We ran DD-PBE0 on double perovskite La$_2$MgGeO$_6$ ((0001) biaxial strain, ε = -3%) and found that its theoretical energy gap is 6.25 eV.

When ilmenite NbLiO$_3$ (under +1.8% shear between [1-100] and [0001]) is calculated with DFT (PBEsol), the strain-induced change in total energy is 0.240 meV/atom and the shear component of the stress tensor is 0.372 GPa.

We ran HSE06 hybrid DFT on SnGa$_2$ZnO$_6$ (R3) (uniaxial strain ∥ [11-20]: +1%) and found that its mean strain normal to the load axis is -0.318 %.

When AlIn$_3$As$_4$ (R-3m) is calculated with DFT (PBEsol), the average volume per atom is 21.5 Å^3/atom.

We ran r2SCAN-L on NbPtAg3Pd (Pm) (Amm2 order) and found that its electronic density of states near the Fermi level (within about 0.4 eV) is 0.587 states/eV per atom.

We ran HSE06 hybrid DFT on ZnCaOTe (P6$_3$mc) and found that its theoretical minimum direct energy gap is 2.534 eV.

When CsHSe (P2$_1$/m) is calculated with DFT (PBEsol), the CBM effective mass is 0.34 m_e.

When Ni$_3$Pt$_2$CoSi$_6$ (P4mm) (uniaxial strain ∥ [110]: +0.5%) is calculated with r2SCAN meta-GGA, the electronic density of states near the Fermi level (within about 0.4 eV) is 0.252 states/eV per atom, the strain-induced change in total energy is 0.262 meV/atom and the uniaxial stress (tension positive) is 1.388 GPa.

When BaBF5 (Pmn21) is calculated with HSE06+BSE, the extinction coefficient k at 193 nm is 0.000.

We ran vdW-DF2 on Sn$_5$Ge$_2$Si$_3$ (Imm2) and found that its average volume per atom is 31.2 Å^3/atom.

When InPS$_2$Se$_2$ (P1) is calculated with rev-vdW-DF2, the average volume per atom is 26.3 Å^3/atom.

When Hf2SSe3 (alloy, P-3m1) is measured, the band gap is 1.35 eV (300 K, optical absorption edge). We ran HSE06+D3(BJ) on Hf$_2$SSe$_3$ (Fmm2) and found that its theoretical energy gap is 0.00 eV.